DFT results

| compound | symmetry | case | theory | cell volume per atom [A^3/atom] | experimental value |
|---|---|---|---|---|---|
| Ga4As3Sb | R3m, rhombohedral | -1.6% equibiaxial strain in (0001) | PBEsol | 23.6 | - |
| NdTlTe2 | R-3m, rhombohedral | - | PBEsol | 34.4 | - |
| In2PAs | P3m1, trigonal | - | PBE+D3 | 27.6 | - |
| OsMnSr2O6 | P4/mmm, tetragonal | - | PET-OMat-S (machine-learned potential) | 12.7 | - |
| PbSi5C6 | P3m1 | - | GFN1-xTB (tight binding) | 12.2 | - |
| TiO2 | P3221 | +1.5% biaxial strain in the (0001) plane | PBEsol | 19.9 | unstrained TiO2 (P42/mnm): volume = 10.41 Å³/atom (diffraction) |
| Al2GaB3N6 | Cm, monoclinic | +0.75% axial strain in the [010] direction | PBE+D3(BJ) | 8.9 | - |
| NbZr2N3 | Immm, orthorhombic | - | MACE-MPA-0 (machine-learned potential) | 11.8 | - |